DFT results

When the neutral O self-interstitial in Ba<sub>3</sub>OS<sub>2</sub> (P-3m1) (supercell of 24 atoms) is calculated with HLE16, the calculated maximum bandgap in the neighbourhood of the Fermi energy is 3.281 eV and the calculated HOMO-LUMO energy gap ΔE<sub>HL</sub> is 3.281 eV.
When a S atom occupying a Se lattice site in La<sub>2</sub>OSe<sub>2</sub> (Ibam) (substitution level 1/12) is calculated with r²SCANh, the calculated maximum bandgap in the neighbourhood of the Fermi energy is 1.589 eV and the calculated HOMO-LUMO energy gap ΔE<sub>HL</sub> is 1.589 eV.
When a Pd atom occupying a Pt lattice site in PtS (P4<sub>2</sub>/mmc) (substitution level 1/16) is calculated with r²SCANh+SOC, the calculated maximum bandgap in the neighbourhood of the Fermi energy is 1.162 eV and the calculated HOMO-LUMO energy gap ΔE<sub>HL</sub> is 1.162 eV. In the lab, undoped PtS (P42/mmc) shows a band gap of 0.64 eV (thermal gap).
We ran HSE on neutral antisite C on the Ge sublattice in Sn<sub>2</sub>Si<sub>4</sub>C<sub>5</sub>Ge (P2) (supercell of 48 atoms) and found that its calculated maximum bandgap in the neighbourhood of the Fermi energy is 1.265 eV and its calculated HOMO-LUMO energy gap ΔE<sub>HL</sub> is 1.265 eV.
When a Se atom occupying an I lattice site in MgH<sub>4</sub>O<sub>2</sub>I<sub>2</sub> (C2/m) (substitution level 1/6) is calculated with DD-r²SCANH (remark: doubtful), the calculated maximum bandgap in the neighbourhood of the Fermi energy is 3.561 eV.
When La2Y3LuO9 (P3m1) is calculated with HSE06@PBE, the calculated maximum bandgap in the neighbourhood of the Fermi energy is 5.777 eV and the calculated HOMO-LUMO energy gap ΔE<sub>HL</sub> is 5.777 eV.
When CaGeP2O8 (C2/c) is calculated with LC-ωPBE, the calculated maximum bandgap in the neighbourhood of the Fermi energy is 12.29 eV and the calculated HOMO-LUMO energy gap ΔE<sub>HL</sub> is 12.29 eV.
We ran r²SCAN+D3(BJ) on a neutral vacancy on the Br sublattice in a sheet of Cu<sub>2</sub>SnBr<sub>6</sub> (supercell of 36 atoms) and found that its calculated maximum bandgap in the neighbourhood of the Fermi energy is 2.290 eV and its calculated HOMO-LUMO energy gap ΔE<sub>HL</sub> is 0.215 eV.
When ordered Ga<sub>0.5</sub>Al<sub>0.5</sub>P<sub>0.75</sub>As<sub>0.25</sub> (P3m1) is calculated with HSE, the calculated maximum bandgap in the neighbourhood of the Fermi energy is 2.147 eV and the calculated HOMO-LUMO energy gap ΔE<sub>HL</sub> is 2.147 eV.
We ran RS-DDH on delafossite AgInO<sub>2</sub> (R-3m) and found that its calculated maximum bandgap in the neighbourhood of the Fermi energy is 1.917 eV and its calculated HOMO-LUMO energy gap ΔE<sub>HL</sub> is 1.917 eV. In experiments on AgInO2 (R-3m), the band gap is 1.92 eV (α, delafossite).
We ran GGA-PBEsol on a Sn atom occupying a Ga lattice site (site 1 of 2) in ZnGa<sub>4</sub>GeN<sub>6</sub> (Cm) (substitution level 1/12) and found that its calculated maximum bandgap in the neighbourhood of the Fermi energy is 0.986 eV and its calculated HOMO-LUMO energy gap ΔE<sub>HL</sub> is 0.000 eV.
When a neutral O interstitial in Mo3S3Se2Te (P1) (36-atom cell) is calculated with GFN1-xTB (tight binding) (remark: doubtful: it relaxed to a cell whose proportions differ from the given one's by over 8%), the calculated maximum bandgap in the neighbourhood of the Fermi energy is 0.968 eV and the calculated HOMO-LUMO energy gap ΔE<sub>HL</sub> is 0.968 eV.
We ran HSE on a neutral vacancy on the Pt sublattice (next to 4 Si, 3 Ti and 1 Zr) in ordered Zr<sub>0.5</sub>Ti<sub>0.5</sub>PtSi (R3m) (supercell of 24 atoms) and found that its calculated maximum bandgap in the neighbourhood of the Fermi energy is 1.006 eV and its calculated HOMO-LUMO energy gap ΔE<sub>HL</sub> is 1.006 eV.
We ran HSE on Ge5Si3 (Amm2) and found that its calculated maximum bandgap in the neighbourhood of the Fermi energy is 0.843 eV and its calculated HOMO-LUMO energy gap ΔE<sub>HL</sub> is 0.843 eV.
When Se substituting for S in RuPS (P21/c) (1 in 12) is calculated with mTASK, the calculated maximum bandgap in the neighbourhood of the Fermi energy is 0.822 eV and the calculated HOMO-LUMO energy gap ΔE<sub>HL</sub> is 0.822 eV.
When the neutral Cd self-interstitial in ordered CdS<sub>0.125</sub>Se<sub>0.125</sub>Te<sub>0.75</sub> (R3m) (supercell of 48 atoms) is calculated with HSE, the calculated maximum bandgap in the neighbourhood of the Fermi energy is 0.428 eV and the calculated HOMO-LUMO energy gap ΔE<sub>HL</sub> is 0.424 eV.
We ran M08-HX on a neutral vacancy on the S sublattice (site 4 of 7) in Pt<sub>3</sub>SnSeS<sub>7</sub> (Cm) (supercell of 24 atoms) and found that its calculated maximum bandgap in the neighbourhood of the Fermi energy is 2.062 eV and its calculated HOMO-LUMO energy gap ΔE<sub>HL</sub> is 2.062 eV.
When Te substituting for Cl in Rb2KRhCl6 (P-3m1) (1 in 18) is calculated with DD-PBE0, the calculated maximum bandgap in the neighbourhood of the Fermi energy is 3.412 eV, the calculated HOMO-LUMO energy gap ΔE<sub>HL</sub> is 3.412 eV, the cell spin magnetic moment is 1 Bohr magnetons and the largest on-site spin moment is 0.478 Bohr magnetons.
When Ir substituting for Ge in Bi2Ge3O9 (P63/m) (1 in 6) is calculated with GGA-PBEsol (remark: doubtful), the calculated maximum bandgap in the neighbourhood of the Fermi energy is 0.594 eV.
We ran HSE on a neutral Al vacancy (site 1 of 2) in ScInAl2N4 (Pmm2) (32-atom cell) and found that its calculated maximum bandgap in the neighbourhood of the Fermi energy is 2.215 eV and its calculated HOMO-LUMO energy gap ΔE<sub>HL</sub> is 0.000 eV.
We ran ωB97X on a Pd atom occupying a Si lattice site in chalcopyrite MgSiAs<sub>2</sub> (substitution level 1/16) (remark: doubtful) and found that its calculated maximum bandgap in the neighbourhood of the Fermi energy is 4.311 eV and its calculated HOMO-LUMO energy gap ΔE<sub>HL</sub> is 4.311 eV. Measurements on undoped MgSiAs2 (I-42d) find a band gap of 1.83 eV.
When a Bi atom occupying a Te lattice site (site 6 of 6) in ordered BeHg<sub>0.5</sub>Zn<sub>1.5</sub>Te<sub>3</sub> (Cm) (substitution level 1/18) is calculated with GGA-PBEsol, the calculated maximum bandgap in the neighbourhood of the Fermi energy is 0.898 eV and the calculated HOMO-LUMO energy gap ΔE<sub>HL</sub> is 0.000 eV.
We ran HSE on an Ag atom occupying a Cd lattice site in UCdO<sub>4</sub> (R-3m) (substitution level 1/4) (remark: doubtful) and found that its calculated maximum bandgap in the neighbourhood of the Fermi energy is 1.833 eV.
We ran HSE on Mg3Zn5S5Te3 (P3m1) and found that its calculated maximum bandgap in the neighbourhood of the Fermi energy is 1.339 eV and its calculated HOMO-LUMO energy gap ΔE<sub>HL</sub> is 1.339 eV.